Compound & Space group & Theory & Density of states within about 0.2 eV of the Fermi level [states/eV per atom] & Mean Fermi velocity [10⁵ m/s] & Spin polarisation near the Fermi level [%] & Largest spin moment on one atom [μB] & experimental value \\
\hline
CoPd & C2/m & PBEsol & 1.124 & 2.797 & -76.91 & 1.967 & Co0.5Pd0.5 (alloy, Fm-3m): ordered moment = 1.97 μB (for Co, magnetic diffuse neutron scattering) \\